{"formula": "orthorhombic ordered Ge0.25Si0.75O2", "sg": "Cmmm", "xc": "PET-MAD-S 1.6 (machine-learned potential)", "volume [Å³/atom]": 8}
{"formula": "trigonal K3ClBr2", "sg": "P3m1", "case": "31% unlike-species pairs, P3m1 ordering", "xc": "PET-OMAD-S (machine-learned potential)", "total energy with respect to the P-6m2 configuration with 38% unlike-atom pairs [meV per atom]": 0.826}
{"formula": "trigonal ZnCd2Se2Te", "sg": "P3m1", "xc": "GGA-PBE", "volume [Å³/atom]": 30}
{"formula": "hexagonal AlB5N6", "sg": "P-62m", "case": "ε_[1-100] = +1.5%, uniaxial", "xc": "rev-vdW-DF2", "calculated minimum direct band gap [eV]": 3.716}
{"formula": "Bi3SbTe6", "case": "sheet, +2% uniaxial strain along a shortest lattice vector", "xc": "GGA-PBEsol", "calculated minimum direct band gap [eV]": 1.016}
{"formula": "MoS3", "case": "nanosheet", "xc": "GLLB-SC", "electron effective mass [m_0]": 1.02}
{"formula": "SnO", "sg": "P4/nmm", "case": "on the lattice of PbO", "xc": "rev-vdW-DF2", "K0 [GPa]": 17, "observed": "SnO (P4/nmm): bulk modulus 35 GPa (powder, energy-dispersive X-ray diffraction under pressure)"}
{"formula": "AuAlSe2", "case": "nanosheet, +3% in-plane biaxial strain", "xc": "RPBE", "strain-induced change in total energy [meV per atom]": 10.59, "average in-plane stress (tensile positive) [N/m]": 1.212}
{"formula": "CoPdCuIn", "sg": "F-43m", "case": "at 4 GPa", "xc": "GGA-PBEsol", "cell parameter a [Å]": 6.051, "volumetric mass density [g/cm^3]": 10.30, "average nearest-neighbor distance [Å]": 2.620, "average Cu-site bond length (8 nearest neighbors) [Å]": 2.620}
{"formula": "tetragonal NaInTe2", "sg": "I4/mcm", "case": "at a pressure of 0.5 GPa", "xc": "r²SCAN", "ΔV/V [%]": -2.204}
{"formula": "rhombohedral InBAsBi", "sg": "R3m", "xc": "PBE+D3(BJ)", "electronic density of states near the Fermi level (within about 0.2 eV) [states/eV per atom]": 0.365, "average band velocity magnitude at EF [10⁵ m/s]": 9.278}
{"formula": "orthorhombic BaTiO3", "case": "ε_biax = -3% in the (010) plane", "xc": "MACE-MPA-0 (machine-learned potential)", "volume [Å³/atom]": 13, "observed": "unstrained BaTiO3 (Amm2): volume 12.87 Å³/atom (diffraction)"}
{"formula": "thortveitite-type In2Si2O7", "case": "ε_biax = +1.5% in the (100) plane", "xc": "DFT-LDA", "electron effective mass [m_0]": 0.36}
{"formula": "hexagonal MnCo", "sg": "P-6m2", "xc": "r²SCAN", "cell parameter a [Å]": 2.441, "c [Å]": 3.915, "volumetric mass density [g/cm^3]": 9.361, "average nearest-neighbor distance [Å]": 2.412, "d_min(Mn–first shell) [Å]": 2.412, "maximum distance from Mn to its first-shell neighbors [Å]": 2.441}
{"formula": "tetragonal GeZr2TiO8", "sg": "P-4m2", "case": "lattice fixed to that of HfZr2TiO8", "xc": "GGA-PBE", "electron effective mass [m_0]": 0.35}
{"formula": "alpha-Al2O3", "sg": "R-3c", "xc": "HSE06@PBE", "calculated electronic band gap [eV]": 7.6, "observed": "band gap 8.7 eV (hR10, ceramic, >99% purity)"}
{"formula": "MoSeTe", "case": "nanosheet, +1.5% uniaxial strain along the shortest lattice vector", "xc": "HSE06@PBE", "remark": "doubtful", "CBM depth below vacuum [eV]": 3.1}
{"formula": "Zr4N4Cl3Br", "case": "sheet", "xc": "HSE", "calculated minimum direct band gap [eV]": 2.933}
{"formula": "cubic LaFeTe3", "sg": "Pm-3m", "xc": "GGA-PBE", "volume [Å³/atom]": 28}
{"formula": "orthorhombic Ta2WSi6", "sg": "C222", "xc": "DFT-LDA", "electronic density of states near the Fermi level (within about 0.2 eV) [states/eV per atom]": 0.294}
{"formula": "monoclinic PdNi3Si4", "sg": "Pm", "case": "ε_[100] = +0.5%, uniaxial", "xc": "GGA-PBE", "volume [Å³/atom]": 13}
{"formula": "orthorhombic ordered Ge1.5Si1.5N4", "sg": "Imm2", "case": "ε_biax = +1% in the (001) plane", "xc": "HSE06@PBE", "calculated electronic band gap [eV]": 3.2}
{"formula": "orthorhombic NiNbO4", "sg": "Immm", "case": "lattice fixed to that of FeNbO4", "xc": "HSE", "maximum local spin moment [Bohr magnetons]": 0.958}
{"formula": "tetragonal NaAsTe2", "sg": "P4/mbm", "case": "at a pressure of 1.5 GPa", "xc": "optB88-vdW", "electronic density of states near the Fermi level (within about 0.2 eV) [states/eV per atom]": 0.623}